* ZnGaAlSeTe3 [P1]: HSE06 hybrid DFT computed band gap 2.24 eV
* scandium vanadate [I4$_{1}$/a, #88], on the lattice of LuVO4: DFT (PBEsol) computed band gap 2.39 eV [experiment: unstrained ScVO4 (I41/amd): optical gap 3.49 eV (77 K, lowest band of the luminescence excitation spectrum)]
* Cs2KOBr [P4/mmm]: MN12-SX (remark: doubtful: the run may have ended in a false, metastable or unconverged electronic or spin state) computed band gap 0.78 eV
* ordered AlP$_{0.5}$Sb$_{0.5}$ [R3m, #160]: GLLB-SC computed band gap 1.22 eV
* InGa6P7 [R3m], at 2 GPa: HISS computed band gap 2.17 eV
* CdPtSn [F-43m]: HSE06 hybrid DFT computed band gap 0.00 eV
* BaCa$_{4}$Cd [P4/mmm, #123], +1.5% biaxial strain in the (001) plane: HSEsol computed band gap 0.00 eV
* AlB2-type vanadium diboride, +3% uniaxial strain along [0001], other dimensions held: rSCAN computed band gap 0.00 eV [experiment: unstrained VB2 (P6/mmm): band gap 0 eV (a metal, no gap)]
* TeP2O6F2 [P-3]: DD-r2SCANH computed band gap 6.89 eV
* Ga$_{3}$Ge$_{2}$O$_{14}$SbSr$_{3}$ [P321, #150], -1.5% biaxial strain in the (0001) plane: PBEsol+D3(BJ) computed band gap 3.32 eV
* HgPbS$_{2}$ [Pmc2$_{1}$, #26]: GW (G0W0@PBEsol) computed band gap 1.68 eV
* CoB [Pnma]: DFT (PBEsol) computed band gap 0.00 eV [experiment: band gap 0 eV (a metal, no gap)]
* CaO$_{2}$Zn [Pnma, #62]: DD-r2SCANH computed band gap 4.86 eV
* rocksaline MgMoN$_{2}$, -0.8% uniaxial strain along [11-20]: DD-r2SCANH computed band gap 1.31 eV
* CuNiZr [I4mm, #107], on the lattice of TiNiCu: HSE06 hybrid DFT computed band gap 0.00 eV
* InGaAlAs3 [C2221]: r2SCAN meta-GGA computed band gap 1.10 eV
* Hf$_{2}$N$_{2}$Se [P$\bar{3}$m1, #164]: GW (G0W0@PBE) computed band gap 1.32 eV
* scheelite-type calcium molybdate, +2% biaxial strain in the (110) plane: DFT (PBEsol) computed band gap 3.34 eV [experiment: unstrained CaMoO4 (I41/a): band gap 4.76 eV (single crystal, optical absorption edge)]
* ordered Mg$_{0.5}$Cd$_{0.25}$Zn$_{0.25}$O [P$\bar{4}$m2, #115]: HSE06 hybrid DFT computed band gap 2.92 eV
* Au$_{2}$Br$_{4}$Cl$_{2}$Hf [C2/m, #12], on the lattice of Tl2HfCl2Br4: HSE06 hybrid DFT computed band gap 2.28 eV
* magnesium telluride [R3m, #160], at 2 GPa: TASK computed band gap 4.61 eV [experiment: MgTe (F-43m) at ambient pressure: band gap 3.67 eV (2 K)]
* L21 InMnPd$_{2}$, +1.5% biaxial strain in the (001) plane: LAK computed band gap 0.00 eV
* Hf$_{2}$InZr$_{3}$ [P4/mmm, #123]: HSE12s+SOC computed band gap 0.00 eV
* Al$_{6}$YZr [P$\bar{6}$m2, #187]: HISS+SOC computed band gap 0.00 eV
* AgCu$_{3}$Pt$_{2}$ [P4/mmm, #123]: HISS computed band gap 0.00 eV
* As$_{3}$Ga$_{2}$In$_{4}$P$_{3}$ [P3m1, #156], at 4 GPa: HSE06 hybrid DFT computed band gap 1.02 eV
* RuZn$_{2}$Zr$_{3}$ [P4/mmm, #123]: HSEsol computed band gap 0.00 eV
* chalcopyrite magnesium silicon arsenide [I$\bar{4}$2d, #122], -3% biaxial strain in the (001) plane: v2-sregTM computed band gap 1.63 eV [experiment: unstrained MgSiAs2 (I-42d): band gap 1.83 eV]
* 15R-silicon carbide, at 20 GPa: TPSSh computed band gap 2.57 eV [experiment: SiC (15R, R3m) at ambient pressure: band gap 3.0 eV (indirect)]
* BiGd$_{2}$O$_{2}$ [I4/mmm, #139], -2% biaxial strain in the (001) plane: DFT (PBEsol) computed band gap 0.00 eV
* Mo$_{2}$PtW [Ama2, #40]: HSE06 hybrid DFT computed band gap 0.00 eV
* ordered In$_{0.25}$Al$_{0.75}$P$_{0.5}$Sb$_{0.25}$As$_{0.25}$ [Amm2, #38], at 6 GPa: HISS+SOC computed band gap 0.48 eV